Task: estimate the DFT (PBEsol) result for diniobium pentoxide (C2/m) (compare: structure).
Answer: GGA-PBEsol atomic volume 13.34 Å3/atom and E_form at the PBEsol level -2.676 eV/atom
In the lab, Nb2O5 (C2/m) shows a volume of 14.64 Å³/atom (diffraction). In the lab, Nb2O5 (phase not stated) shows a formation enthalpy of -455.2 kcal/mol (298 K, combustion calorimetry).

Task: estimate the HSEsol result for Ba24LiSb6I29 (Cm).
Answer: computed energy band gap 0.4 eV

Task: estimate the HSE06 hybrid DFT result for Ag3SbSe2S2 (C2).
Answer: computed minimum direct band gap 1.08 eV and computed electronic band gap Eg with SOC included 1.07 eV

Task: estimate the r²SCAN+rVV10 result for the (101) surface of BaLu2S4 (Pnma).
Answer: specific surface energy 0.9 J m⁻²

Q: What does r²SCAN+rVV10 give for Rh2AgO4 (R-3m)?
A: The shear modulus is 38 GPa and the Young's modulus E is 103 GPa.

Task: estimate the r2SCAN meta-GGA result for Co9LaSi4 (I4/mcm).
Answer: average volume per atom 12 Å3/atom

Task: estimate the G0W0 from r²SCAN, with the vacuum from r²SCAN result for La4O4NF(11-1) surface (P2/m).
Answer: G0W0 ionization potential of the most stable surface 4.30 eV and electron affinity from one-shot GW 0.86 eV

Q: What does r2SCAN meta-GGA give for Sc6K2Se6S3 (P-31m)?
A: The formation energy per atom is -2.0 eV/atom.

Q: What does r2SCAN meta-GGA give for RhInCs2Te2Se2 (R-3m)?
A: The average volume per atom is 31 Å3/atom.

Q: What does r2SCAN meta-GGA give for the (101) surface of Nb2CoOsSn2 (I-42d)?
A: The specific surface energy is 1.9 J m⁻².

Q: What does r2SCAN meta-GGA give for AgSe(10-13) surface (P63mc)?
A: The specific surface energy is 0.1 J m⁻².

Task: estimate the HSE06 hybrid DFT result for CrO(PO4) (Pnma).
Answer: computed minimum direct band gap 3.25 eV

Task: estimate the r2SCAN meta-GGA result for the (120) surface of YBiTeO6 (P212121).
Answer: specific surface energy 0.9 J m⁻²

Q: What does r2SCAN meta-GGA give for Li3CaLuSiN4 (C2/m)?
A: The density is 5.02 g/cc, the signed distance to the hull of all other phases (positive above) is 141 meV per atom and the cohesive energy Ec is 4.62 eV/atom.

Task: estimate the the study of adsorption in HSE06 (starting from r²SCAN's structures) result for the (100) surface of ScGaAl2O6 (P21/m).
Answer: adsorption energy E_ads of F at the HSE06 level 2.37 eV

Task: estimate the r²SCAN+U+rVV10 result for CrOF (P-3).
Answer: E_exf per unit area 19.2 meV/Å²

Q: What does r2SCAN meta-GGA give for SrBa3Ge2(100) surface (P21/m)?
A: The specific surface energy is 0.5 J m⁻².

Task: estimate the r²SCAN+rVV10 result for SbP2N4 (R3m).
Answer: magnetization M 0.0 μ_B/atom

Task: estimate the r2SCAN meta-GGA result for Mg4Li3NaSb4O16 (C2).
Answer: density 4.52 g/cc, signed distance to the hull of all other phases (positive above) 18 meV per atom and cohesive energy Ec 4.60 eV/atom

Task: estimate the r²SCAN+rVV10 result for Au14GdNaSe16(20-1) surface (C2/m) (remark: may be polar).
Answer: specific surface energy 0.6 J m⁻²

Task: estimate the r2SCAN meta-GGA result for Hg3Re3Hf5 (I4mm).
Answer: magnetization M 0.0 μ_B/atom

Task: estimate the r²SCAN+D4 result for Pr7O8Te2 (R-3m) (remark: 4f moments left out).
Answer: magnetization M 0.0 μ_B/atom

Task: estimate the r2SCAN meta-GGA result for Ni20As17Te8 (P-3m1).
Answer: formation energy per atom -0.2 eV/atom

Task: estimate the r²SCAN+U+rVV10 result for Ba6Ti4O13(O2) (P4/nmm).
Answer: density 5.90 g/cc and signed distance to the hull of all other phases (positive above) 19 meV per atom